{"formula": "Cu2AuGaSe4", "sg": "I-42m", "case": "+1% biaxial strain in the (100) plane", "xc": "PET-OMat-S (machine-learned potential)", "volume per atom [Å³/atom]": 23}
{"formula": "Ga4Al3Sb2As5", "sg": "Imm2", "xc": "PET-OMAD-S (machine-learned potential)", "volume per atom [Å³/atom]": 24}
{"formula": "Ti7Ru", "sg": "I4/mmm", "xc": "r²SCAN", "volume per atom [Å³/atom]": 16}
{"formula": "CaCu2O3", "sg": "Cmmm", "xc": "rev-vdW-DF2", "N(E) within ~0.2 eV of E_F [states/eV per atom]": 0.332}
{"formula": "CoAg2Cu2", "sg": "I4/mmm", "xc": "PET-OMat-S (machine-learned potential)", "compression modulus [GPa]": 121}
{"formula": "chalcopyrite MgGeP2", "case": "+2% biaxial strain in the (001) plane", "xc": "r²SCAN", "strong-absorption onset (α = 10 μm⁻¹) [eV]": 2.487, "R at 589 nm [%]": 31.26, "optical constant n at 589 nm": 3.536, "imaginary refractive index (589 nm)": 0.010, "optical constant n at 193 nm": 1.712, "imaginary refractive index (193 nm)": 2.477}
{"formula": "CdY", "sg": "Pm-3m", "xc": "optB88-vdW", "volume per atom [Å³/atom]": 26, "measured": "volume = 25.72 Å³/atom (diffraction)"}
{"formula": "AuS", "sg": "C2/m", "xc": "N12-SX", "theoretical band gap [eV]": 1.2}